Computed values

ZrSnO₃ (R3̄) / HSE / ΔHf -2.55 eV atom⁻¹
SrLaBi2S4F2 (P4mm) / r²SCAN / ΔHf -2.06 eV atom⁻¹
TiNbO2 (R-3m) / r²SCAN / ΔHf -2.48 eV atom⁻¹
ordered AgGa₀.₅Al₀.₅Se₂ (I4̄) / r²SCAN+rVV10 / ΔHf -0.61 eV atom⁻¹
Rb₇Na₃Er₄(IO₃)F₂₁ (R3m) / r²SCAN+rVV10 / ΔHf -3.39 eV atom⁻¹
AlB2-type DyGa₂ / r²SCAN / ΔHf -0.77 eV atom⁻¹
WSiO₄ (Cc) / r²SCAN+U / ΔHf -2.38 eV atom⁻¹
triclinic Mg₂B₂O₅ / r²SCAN / ΔHf -2.85 eV atom⁻¹
Mg₂HfIr₂Cu (P4/mmm) / r²SCAN / ΔHf -0.60 eV atom⁻¹
SiAsPS₆ (Cc) / r²SCAN+rVV10 / ΔHf -0.32 eV atom⁻¹
SiB2O5 (C2) / HSE / ΔHf -2.58 eV atom⁻¹
B₂O₃ (P2₁2₁2₁) / HSE06+D3 / ΔHf -2.46 eV atom⁻¹ [lab value: B2O3 (phase not stated): formation enthalpy -1273.5 kJ/mol (298.15 K)]
Y3Al3Cr2O12 (Ia-3d) / r²SCAN / ΔHf -3.35 eV atom⁻¹
K₂ZnMo₂O₈ (P4̄) / r²SCAN+rVV10 / ΔHf -2.12 eV atom⁻¹
ScTc₂ (Fd3̄m) / r²SCAN / ΔHf -0.29 eV atom⁻¹
Ca2GaAlO5 (Ima2) / r²SCAN / ΔHf -2.98 eV atom⁻¹
SrOs₂Be₂ (I4/mmm) / SCAN / ΔHf 0.14 eV atom⁻¹
MgZrTi2N4 (P4/mmm) / r²SCAN / ΔHf -1.73 eV atom⁻¹
AgPb₂Cu₂(AsO₄)₃ (I4₁/a) / r²SCAN / ΔHf -1.14 eV atom⁻¹
Lu₄Sc₄OsIr₇ (P4̄3m) / GGA-PBEsol / ΔHf -0.85 eV atom⁻¹
ScMgTiB₆ (P6/mmm) / r²SCAN / ΔHf -0.73 eV atom⁻¹
UW₄C₄ (I4/m) / r²SCAN / ΔHf -0.16 eV atom⁻¹
Si19C4 (I-43m) / r²SCAN / ΔHf 0.23 eV atom⁻¹
ilmenite NiTiO₃ / r²SCAN / ΔHf -2.48 eV atom⁻¹ [lab value: formation enthalpy -1202 kJ/mol (298 K, Kubaschewski's thermochemical tables)]
MoRe₄N₃ (P6̄m2) / r²SCAN / ΔHf -0.14 eV atom⁻¹
BaTe₄ (Cmmm), no spin / r²SCAN+rVV10 / ΔHf -0.69 eV atom⁻¹
Cr3Si-type Zr₃Hg / r²SCAN / ΔHf -0.22 eV atom⁻¹
YMoB₄ (Pbam) / r²SCAN+rVV10 / ΔHf -0.69 eV atom⁻¹
Rb₆BaBi₇O₂₁ (R3̄) / r²SCAN / ΔHf -1.33 eV atom⁻¹
AlV₂O₄ (I4₁/amd) / r²SCAN+U / ΔHf -2.77 eV atom⁻¹
BaNi4O8 (R-3m) / r²SCAN+U / ΔHf -1.25 eV atom⁻¹
BaW₆O₁₂ (R3̄) / r²SCAN / ΔHf -2.24 eV atom⁻¹